According to band alignment in G0W0 (on r2SCAN's bands), the (10-14) face of rhombohedral YScN2 (R-3m) has an E_vac − E_VBM (G0W0, lowest-energy surface) of 4.13 eV and an EA (G0W0) of 3.11 eV.

At the DFT (r2SCAN) level, orthorhombic CdZnSiO4 (Pnma) shows an incompressibility of 133 GPa.

According to PBE0, monoclinic TlNbO4 (P2/c) has a computed band-gap energy of 4.37 eV.

According to DFT (r2SCAN), the (1 0 0) face of monoclinic NaCu3Hf2O6 (C2/m) has a surface energy σ of 0.81 J m⁻².

According to r2SCAN+rVV10, trigonal ZnSnP2 (P31m) has an incompressibility of 75 GPa. In the lab, ZnSnP2 (chalcopyrite, I-42d) shows a bulk modulus of 69.4 GPa (298 K).

According to r2SCAN+rVV10, monoclinic PbSn3O8 (C2/c) has a shear modulus G of 78 GPa and a Young's modulus E of 204 GPa.

According to DFT (r2SCAN), a neutral Cd-site vacancy in monoclinic Cd2Zn2PSeSBr (P21) has a vacancy-induced change in total magnetic moment of 0.00 μB.

According to DFT (r2SCAN), hexagonal Hf4Zr2Sn3N4 (P-6m2) has a shear modulus G of 83 GPa and a Young's modulus E of 211 GPa.

According to DFT (r2SCAN), the (001) surface of Li4BaSrCaSi2N6 (C2) has a surface energy σ of 1.03 J m⁻².

At the DFT (r2SCAN) level, ErSnTe (P4/nmm) shows a Wulff-shape surface energy Σγ_hkl A_hkl/ΣA_hkl of 0.51 J m⁻², a proportion of the equilibrium particle surface occupied by the dominant facet type of 40 %, a degree of flatness of the equilibrium particle shape of 1.56, an elongation of the equilibrium crystal shape of 1, a sphericity of the Wulff shape of 0.91 and a formation energy of a 5-nanometer particle of -0.942 eV per atom.

According to r2SCAN+U, RbKNaFeF6 (F-43m) has a mass density of 3.59 g/cm^3 and an energy relative to competing phases of 2 meV atom⁻¹.

At the r2SCAN+rVV10 level, orthorhombic ordered In0.5Ga0.5S (Cmc21) shows a ΔH_f of -0.72 eV per atom.

According to DFT (r2SCAN), NbO-type MoN has a ΔH_f of -0.44 eV per atom. Experiment gives MoN (phase not stated) a formation enthalpy of -17 kcal/mol.

At the DFT (PBEsol) level, orthorhombic SrB2O4 (Pbcn) shows a magnetic moment per atom of 0.00 μ_B/atom.

According to DFT (r2SCAN), the (0 0 1) face of tetragonal BaZr2Ir4Al2 (P4/nmm) has a surface energy σ of 0.20 J m⁻².

According to DFT (r2SCAN), a neutral O-site vacancy in rhombohedral Na9Ag3BiNb3O16 (R3m) has a vacancy-induced change in total magnetic moment of 0.00 μB.

According to DFT (r2SCAN), triclinic KNbO3 (P-1) has a shear modulus G of 23 GPa and a Young's modulus E of 60 GPa.

According to DFT (r2SCAN), monoclinic ScHfGe4 (C2/m) has a computed band-gap energy of 0.00 eV.

At the DFT (r2SCAN) level, monoclinic Ag3SiH2I3 (P21/m) shows a cell volume per atom of 28.2 A^3/atom.

According to DFT (r2SCAN), tetragonal CsCa3SiAs (P4/nmm) has a computed band-gap energy of 1.05 eV.

At the DD-RSH-CAM with spin-orbit coupling level, chalcopyrite MgSiAs2 shows a computed band-gap energy of 1.88 eV. When it is measured, the optical gap is 1.83 eV (at an unstated temperature).

At the DFT (r2SCAN) level, monoclinic Ba2Sr(O2)3 (C2/m) shows a mass density of 5.39 g/cm^3, an energy relative to competing phases of 12 meV atom⁻¹ and an atomisation energy per atom of 4.63 eV per atom.

At the HSE06 with spin-orbit coupling level, B14As3P11 (R3m) shows an E_g,dir − E_g (HSE06+SOC) of 2.08 eV and a spin–orbit lowering of the HSE06 gap E_g of 0.07 eV.

At the DFT (r2SCAN) level, triclinic Gd8Si4O19 (P1) shows a shear modulus G of 56 GPa and a Young's modulus E of 145 GPa.

At the RPBE level, the (010) surface of epsilon-Cu3Sn (Cmcm) shows an adsorption energy of atomic oxygen at the GGA-RPBE level of 1.18 eV.

According to r2SCAN+rVV10, monoclinic AlNbTe2Br5 (C2/m) has a cell volume per atom of 33.2 A^3/atom.

At the hybrid DFT (HSE06) level, triclinic BeCo23O24 (P1) shows a cell volume per atom of 11.6 A^3/atom.

At the r2SCAN+rVV10 level, cubic CsK2Sb shows a computed band-gap energy of 1.71 eV. In the lab, it shows a band gap of 1.0 eV.

At the hybrid DFT (HSE06) level, rhombohedral KBe4P3 (R-3m) shows a computed band-gap energy of 1.34 eV.

According to r2SCAN+rVV10, chalcopyrite CuGaTe2 has a ΔH_f of -0.32 eV per atom. Experimentally, CuGaTe2 (I-42d) has a formation enthalpy of -168.2 kJ/mol, or -0.4358 eV/atom.

According to HSEsol, Ba2AlTaO6 (Fm-3m) has a computed lowest direct bandgap of 5.22 eV, a computed band gap including spin-orbit coupling of 5.13 eV, a mass density of 7.80 g/cm^3 and an energy relative to competing phases of -24 meV atom⁻¹.

At the r2SCAN+rVV10 level, AlAsO3 (C2/c) shows a magnetic moment per atom of 0.00 μ_B/atom.